DFT results

* Ga2SeS (P3m1), sheet, 1 layer: PBE+D3 (remark: doubtful) VBM depth below vacuum 6.19 eV
* orthorhombic GeS (Pnma), 2D slab, 2-layer slab: rVV10 VBM depth below vacuum 5.12 eV; vs expt.: GeS (orthorhombic (GeS-type, Pnma)): ionisation energy = 5.7 eV (photoemission)
* SnPt2Se6 (C2/m), sheet, 1 layer: PBE+D3(BJ) VBM depth below vacuum 5.41 eV
* (11-20) In3NPAs surface (P3m1), 4.0 Å thick: r²SCAN+rVV10 VBM depth below vacuum 5.62 eV
* GeTiO3, 2D slab: DFT-HSE06 VBM depth below vacuum 6.33 eV
* ZrTi2SnS8 (Pm), sheet, 2 layers: PBE+D3(BJ) VBM depth below vacuum 6.20 eV
* ZnTe, (10-10) film, about 11 Å thick, with Se for the outermost Te: DFT-PBEsol VBM depth below vacuum 5.43 eV
* (010) LaYO3 surface (P2_1/m), 3.8 Å thick: PBE0@PBE VBM depth below vacuum 6.20 eV
* (001) rock-salt NaCl surface, 5.6 Å thick: SCAN VBM depth below vacuum 7.18 eV; vs expt.: NaCl (Fm-3m): ionisation energy = 9 eV
* (11-20) ZnHgSTe surface (P3m1), 6.5 Å thick: DFT-r2SCAN VBM depth below vacuum 5.84 eV
* (001) scheelite-type LuVO4 surface (I4_1/a), 5.5 Å thick: DFT-PBEsol VBM depth below vacuum 7.42 eV
* Ge2Sc2Se5 (P-3m1), 2D slab, 1L: r²SCAN+rVV10 VBM depth below vacuum 6.05 eV
* In2NAs (P3m1), (11-20) surface, 7.7 Å film: AM05 VBM depth below vacuum 4.78 eV
* (110) GaSb-I surface, 8.8 Å thick: rev-vdW-DF2 VBM depth below vacuum 4.64 eV; vs expt.: ionisation energy = 4.76 eV (single crystal, (110) face, photoelectric threshold)
* Hf3S5Se (R3), 2D slab, 3-layer slab: DFT-PBEsol VBM depth below vacuum 6.18 eV
* (100) HgGeSe2 surface (Pmn2_1), 3.9 Å thick: DFT-HSE06 VBM depth below vacuum 6.01 eV